compound & space group & case & method & volume [Å³ per atom] & measured \\
\hline
monoclinic ordered In$_{1.5}$Ga$_{0.5}$NAs & No. 8 & (010) in-plane biaxial strain of +0.5% & HSE06 & 19.9 & - \\
CdBi3N & Pm-3m & - & MACE-MPA-0 (machine-learned potential) & 25.3 & - \\
tetragonal scandium sesquioxide & No. 114 & - & r2SCAN & 14.3 & Sc2O3 (Ia-3): volume = 11.96 Å³/atom (diffraction) \\
chalcopyrite copper thiogallate & - & ε_[110] = -3%, uniaxial & HSE06 & 18.7 & unstrained CuGaS2 (I-42d): volume = 18.72 Å³/atom (diffraction) \\
Zr2CN & Pnnm & - & PBEsol & 12.3 & - \\
orthorhombic GaIn$_{4}$As$_{4}$N & No. 44 & - & r2SCAN & 24.3 & - \\
orthorhombic Sc$_{2}$Ni$_{4}$BCSi$_{2}$ & No. 38 & - & vdW-DF3-opt2 & 11.6 & - \\
orthorhombic Na$_{2}$Li & No. 63 & - & PET-OMAD-S (machine-learned potential) & 30.9 & - \\